Computed values

We ran r2SCAN meta-GGA on TaNbAs3P [Cm] (remark: doubtful: it includes the strain energy of another functional's geometry) and found that its enthalpy of formation is -0.6 eV per atom.
When hafnium nitride (HfN) [P6₃/mmc] is calculated with r2SCAN meta-GGA (remark: doubtful: it includes the strain energy of another functional's geometry), the enthalpy of formation is -2.0 eV per atom. Measurements on HfN (B1, Fm-3m) find a formation enthalpy of -88.2 kcal/mol, or -1.91 eV/atom (298 K).
When NbW3S4Te4 [Pm] is calculated with PET-OMat-S (machine-learned potential) (remark: doubtful: it includes the strain energy of another functional's geometry), the enthalpy of formation is -0.5 eV per atom.
When Ir2PdNiSi3Ge [Pm] is calculated with DFT (PBEsol), the enthalpy of formation is -0.6 eV per atom.
We ran r2SCAN meta-GGA on ordered W₀.₅Mo₀.₅Te₂ [Pmmn] (remark: doubtful: it includes the strain energy of another functional's geometry) and found that its enthalpy of formation is -0.2 eV per atom.
When WMo2S3Se3 [Cm] is calculated with DFT-LDA (remark: doubtful: it includes the strain energy of another functional's geometry), the enthalpy of formation is -0.9 eV per atom.
When SnGe₂S₆ [C2] is calculated with DFT (PBE), the enthalpy of formation is -0.2 eV per atom.
We ran WC on MgHgSi₂S₅O [P1] and found that its enthalpy of formation is -0.9 eV per atom.
We ran DFT (PBEsol) on TaSiC2 [P63mc] and found that its enthalpy of formation is 0.1 eV per atom.
We ran DFT (PBEsol) on HfWN2 [P-6m2] and found that its enthalpy of formation is -1.1 eV per atom.
When alpha-V2O5 [Pmmn] is calculated with DFT (PBEsol), the enthalpy of formation is -2.3 eV per atom. In the lab, V2O5 (Pmmn) shows a formation enthalpy of -373 kcal/mol (298 K).
We ran revTPSS on the K-Ag-Bi compound K₂AgBi [Cmcm] (remark: doubtful: it includes the strain energy of another functional's geometry) and found that its enthalpy of formation is -0.3 eV per atom.
We ran rSCAN on ScIn₂GaAl₂N₆ [Cm] (remark: doubtful: it includes the strain energy of another functional's geometry) and found that its enthalpy of formation is -0.9 eV per atom.
We ran DFT-LDA on HfTa₂Mo₂WC₆ [Pm] (remark: doubtful: it includes the strain energy of another functional's geometry) and found that its enthalpy of formation is -0.4 eV per atom.
We ran MACE-MPA-0 (machine-learned potential) on LiAgI₂O₆ [P3] and found that its enthalpy of formation is -0.8 eV per atom.
When titanium tin selenide (TiSn₂Se₆) [P3̄m1] is calculated with r2SCAN+D3(BJ), the enthalpy of formation is -0.7 eV per atom.
When zinc oxide (ZnO) [F4̄3m] is calculated with PBEsol+D3, the enthalpy of formation is -1.6 eV per atom. When ZnO (P63mc) is measured, the formation enthalpy is -348.28 kJ/mol (298.15 K).
We ran PET-MAD-S 1.6 (machine-learned potential) on Ga₂Al₂Sb₃As [P3m1] and found that its enthalpy of formation is -0.3 eV per atom.
When hafnium zirconium nitride (HfZr₂N₃) [Immm] is calculated with PET-OMAD-S (machine-learned potential), the enthalpy of formation is -2.0 eV per atom.
We ran DFT (PBE) on WMoSe₂Te₂ [Imm2] (remark: doubtful: it includes the strain energy of another functional's geometry) and found that its enthalpy of formation is -0.3 eV per atom.
When In2AlN3 [Cmc21] is calculated with MACE-MPA-0 (machine-learned potential), the enthalpy of formation is -0.4 eV per atom.
We ran PBE+D3(BJ) on YCl3 [C2/m] and found that its enthalpy of formation is -2.4 eV per atom. In the lab, it shows a formation enthalpy of -1000 kJ/mol (298 K, evaluated from experimental literature data).
We ran SevenNet-l3i5+D3(BJ) (machine-learned potential) on ordered MgS₀.₈Te₀.₂ [I4̄m2] and found that its enthalpy of formation is -1.3 eV per atom.
When Mg₆Te₅Se [P31m] is calculated with MACE-MPA-0 (machine-learned potential), the enthalpy of formation is -1.0 eV per atom.